Computed values

Calculations on O₂Ta in I4₁/amd with r2SCAN yield a unit-cell edge length a of 4.017 Å, a unit-cell edge length c of 8.769 Å, a mass density of 9.995 g cm⁻³, an average distance from each atom to its closest neighbor of 2.009 Å and a minimum distance between any two atoms of 2.009 Å. In experiments on O2Ta (P42/mnm), the density is 9950 kg/m³, or 9.95 g/cm³. Calculations on Li₁₆N₈Nb₂O in R3̄ with PBE yield a unit-cell edge length a of 5.974 Å and a unit-cell edge length c of 25.44 Å. As measured, Li16N8Nb2O (R-3) has a = 5.984 Å (single crystal, single-crystal diffraction). Calculations on CuPt-ordered GaAlAs2 in R3m with PBEsol yield a unit-cell edge length a of 4.012 Å and a unit-cell edge length c of 19.65 Å. With r2SCAN, we obtain for the Al_{Sn} defect (site 2 of 2) in Ag₃Sn₂Zn₃ in Pmm2 (site fraction 1/8) a unit-cell edge length a of 4.622 Å, a unit-cell parameter b of 5.972 Å, a unit-cell edge length c of 5.271 Å, a ⟨d⟩ from the doped site to its 12 NNs of 2.854 Å and a change in average atomic volume of -2.523 %. With PBE, we obtain for the S_{C} defect (site 4 of 4) in C₃Mo₂Ta in P6̄m2 (x_S = 16.7%) a unit-cell edge length a of 2.988 Å, a unit-cell edge length c of 17.70 Å, a ⟨d⟩ from the doped site to its 6 NNs of 2.500 Å and a change in average atomic volume of 5.518 %. With PBEsol, we obtain for the N_{C} defect (site 4 of 5) in CSi in P3m1 (site fraction 1/20) a unit-cell edge length a of 3.076 Å, a unit-cell edge length c of 12.57 Å, a ⟨d⟩ from the doped site to its 4 NNs of 1.916 Å and a change in average atomic volume of -0.540 %. With r2SCAN, we obtain for the Al_{Si} defect (next to 2 Ge and 2 Si) in GeSi in I4̄m2 (site fraction 1/15) a unit-cell edge length a of 3.942 Å, a unit-cell edge length c of 16.63 Å, a ⟨d⟩ from the doped site to its 4 NNs of 2.450 Å and a change in average atomic volume of 0.851 %. With PBEsol, we obtain for AsP in R3m a unit-cell edge length a of 3.635 Å, a unit-cell edge length c of 9.606 Å, a mass density of 4.801 g cm⁻³, an average distance from each atom to its closest neighbor of 2.427 Å and a minimum distance between any two atoms of 2.427 Å. With PBE, we obtain for Ge4Si in P-1 a unit-cell edge length a of 4.033 Å, a unit-cell parameter b of 4.033 Å and a unit-cell edge length c of 16.60 Å. Calculations on CdClHO in P6₃mc with r2SCAN yield a unit-cell edge length a of 3.695 Å and a unit-cell edge length c of 10.26 Å. In experiments on it, a = 3.66, c = 10.27 Å (CdI2 type). With PBE, we obtain for the Ge_{Ga} defect in zinc blende GaSb (site fraction 1/16) a unit-cell edge length a of 6.237 Å, a ⟨d⟩ from the doped site to its 4 NNs of 2.740 Å and a change in average atomic volume of 0.910 %. With rev-vdW-DF2, we obtain for GeSb₂Se₄ in R3m a unit-cell edge length a of 4.022 Å and a unit-cell edge length c of 38.94 Å. With r2SCAN, we obtain for AgInNi in P3m1 a unit-cell edge length a of 4.460 Å, a unit-cell edge length c of 5.579 Å, a mass density of 9.724 g cm⁻³, an average distance from each atom to its closest neighbor of 2.688 Å and a minimum distance between any two atoms of 2.665 Å. With PBEsol, we obtain for the As_{Si} defect (next to 2 Co, 2 Ni and 6 Si) in CoNi₃Si₈ in Cmmm (x_As = 6.25%) a unit-cell edge length a of 7.618 Å, a unit-cell parameter b of 10.77 Å, a unit-cell edge length c of 3.811 Å, a ⟨d⟩ from the doped site to its 10 NNs of 2.579 Å and a change in average atomic volume of 1.903 %. With r2SCAN, we obtain for N₆Sc₅Y in C2/m a unit-cell edge length a of 10.74 Å, a unit-cell parameter b of 3.237 Å and a unit-cell edge length c of 9.168 Å. Calculations on Ge₂N₄Si in Imma with PBEsol yield a unit-cell edge length a of 5.687 Å, a unit-cell parameter b of 5.715 Å and a unit-cell edge length c of 8.069 Å.